First-principles data

According to GGA-PBEsol, ordered Cd₀.₅Hg₀.₅Te (P3m1) has a G_Hill of 13.39 GPa, a polycrystalline Young's modulus (Hill) of 36.26 GPa, a single-crystal elastic constant C11 of 60.38 GPa, a single-crystal elastic constant C12 of 35.29 GPa, a single-crystal elastic constant C13 of 27.56 GPa and a single-crystal elastic constant C33 of 70.92 GPa.
At the PET-MAD-S 1.6 (machine-learned potential) level, ordered In₀.₅Ga₀.₅Sb (R3̄m) shows a G_Hill of 22.92 GPa, a polycrystalline Young's modulus (Hill) of 60.15 GPa, a single-crystal elastic constant C11 of 81.66 GPa, a single-crystal elastic constant C12 of 32.25 GPa, a single-crystal elastic constant C13 of 45.93 GPa and a single-crystal elastic constant C33 of 69.02 GPa.
At the PET-OMat-S (machine-learned potential) level, Hf2Si2Ge3C (Fmm2) shows a G_Hill of 26.58 GPa and a polycrystalline Young's modulus (Hill) of 72.11 GPa.
At the rigid-ion Morse (force field) level, magnesium metasilicate (R3c) shows a G_Hill of 93.31 GPa, a polycrystalline Young's modulus (Hill) of 243.6 GPa, a single-crystal elastic constant C11 of 423.4 GPa, a single-crystal elastic constant C12 of 174.9 GPa, a single-crystal elastic constant C13 of 97.73 GPa and a single-crystal elastic constant C33 of 323.8 GPa. In experiments on MgSiO3 (perovskite (GdFeO3 type), Pnma), the shear modulus is 184.2 GPa (Hill average). In experiments on MgSiO3 (phase not stated), the Young's modulus is 90 GPa (ceramic).
At the PET-OMat-S (machine-learned potential) level, cubic caesium lead chloride shows a G_Hill of 9.38 GPa, a polycrystalline Young's modulus (Hill) of 24.63 GPa, a single-crystal elastic constant C11 of 48.99 GPa, a single-crystal elastic constant C12 of 8.39 GPa, a single-crystal elastic constant C44 of 5.27 GPa and a VRH Poisson's ratio of 0.313. In experiments on CsPbCl3 (Pm-3m), the shear modulus is 5.67 GPa (cubic perovskite, single crystal, 323 K, isotropic Hill average from single-crystal elastic constants, ultrasonic pulse), the C44 is 5.04 GPa (by ultrasound) and the Poisson's ratio is 0.373 (cubic perovskite, single crystal, 323 K, isotropic Hill average from single-crystal elastic constants, ultrasonic pulse).
According to GFN1-xTB (tight binding), ordered AlP₀.₅As₀.₅ (R3m) has a G_Hill of 33.58 GPa, a polycrystalline Young's modulus (Hill) of 86.62 GPa, a single-crystal elastic constant C11 of 122.0 GPa, a single-crystal elastic constant C12 of 47.34 GPa, a single-crystal elastic constant C13 of 38.04 GPa and a single-crystal elastic constant C33 of 127.5 GPa.
At the GGA-PBEsol level, ordered Cd₀.₅Zn₀.₅Se (P3m1) shows a G_Hill of 19.19 GPa, a polycrystalline Young's modulus (Hill) of 51.72 GPa, a single-crystal elastic constant C11 of 80.63 GPa, a single-crystal elastic constant C12 of 44.06 GPa and a single-crystal elastic constant C13 of 39.11 GPa.
According to GGA-PBEsol, K₂Sb₂ZrS₆ (P3̄) has a G_Hill of 17.70 GPa, a polycrystalline Young's modulus (Hill) of 45.05 GPa, a single-crystal elastic constant C11 of 73.09 GPa, a single-crystal elastic constant C12 of 22.98 GPa and a single-crystal elastic constant C13 of 16.44 GPa.
At the GGA-PBEsol level, Sc2TiBiO6 (R3) shows a G_Hill of 57.46 GPa, a polycrystalline Young's modulus (Hill) of 153.1 GPa, a single-crystal elastic constant C11 of 261.7 GPa, a single-crystal elastic constant C12 of 145.0 GPa, a single-crystal elastic constant C13 of 107.8 GPa and a single-crystal elastic constant C33 of 172.6 GPa.
At the MACE-MPA-0 (machine-learned potential) level, MgGeZn₂O₄ (Cm) shows a G_Hill of 28.51 GPa, a polycrystalline Young's modulus (Hill) of 77.63 GPa, a VRH Poisson's ratio of 0.362, a longitudinal sound velocity vl (polycrystalline) of 5.286 km s⁻¹, a transverse sound velocity vt of the polycrystalline aggregate of 2.461 km s⁻¹ and a Debye temperature from elastic constants of 352.1 K.
According to rVV10, plumbous bromide (P3m1) has a G_Hill of 7.48 GPa, a polycrystalline Young's modulus (Hill) of 19.79 GPa, a single-crystal elastic constant C11 of 31.06 GPa, a single-crystal elastic constant C12 of 15.18 GPa and a single-crystal elastic constant C13 of 14.37 GPa.
At the SevenNet-0+D3(BJ) (machine-learned potential) level, Sn₃SSe₅ (P3m1) shows a G_Hill of 14.10 GPa, a polycrystalline Young's modulus (Hill) of 37.88 GPa, a single-crystal elastic constant C11 of 87.85 GPa, a single-crystal elastic constant C12 of 38.80 GPa, a single-crystal elastic constant C13 of 24.09 GPa and a single-crystal elastic constant C33 of 42.85 GPa.
At the SevenNet-0 (machine-learned potential) level, Li2RbBiI6 (Fm-3m) shows a G_Hill of 5.67 GPa, a polycrystalline Young's modulus (Hill) of 15.64 GPa, a single-crystal elastic constant C11 of 40.23 GPa, a single-crystal elastic constant C12 of 11.94 GPa, a single-crystal elastic constant C44 of 2.74 GPa and a VRH Poisson's ratio of 0.378.
At the SevenNet-0+D3(BJ) (machine-learned potential) level, zinc indium selenide (Ama2) shows a G_Hill of 14.55 GPa, a polycrystalline Young's modulus (Hill) of 38.40 GPa, a max. Γ phonon freq. (computed cell) of 208.1 cm^-1, a relative energy vs. I4̄ ordering of 11.53 meV/atom, a VRH Poisson's ratio of 0.320 and a longitudinal sound velocity vl (polycrystalline) of 3.186 km s⁻¹.
At the PET-OMat-S (machine-learned potential) level, NiCuAl2 (R3m) shows a G_Hill of 44.75 GPa, a polycrystalline Young's modulus (Hill) of 119.2 GPa, a single-crystal elastic constant C11 of 163.2 GPa, a single-crystal elastic constant C12 of 96.07 GPa, a single-crystal elastic constant C13 of 77.18 GPa and a single-crystal elastic constant C33 of 250.1 GPa.
According to PET-MAD-S 1.6+D3(BJ) (machine-learned potential), InGaAlSb₃ (P3m1) has a G_Hill of 23.84 GPa, a polycrystalline Young's modulus (Hill) of 61.42 GPa, a single-crystal elastic constant C11 of 83.97 GPa, a single-crystal elastic constant C12 of 31.72 GPa, a single-crystal elastic constant C13 of 27.35 GPa and a single-crystal elastic constant C33 of 94.50 GPa.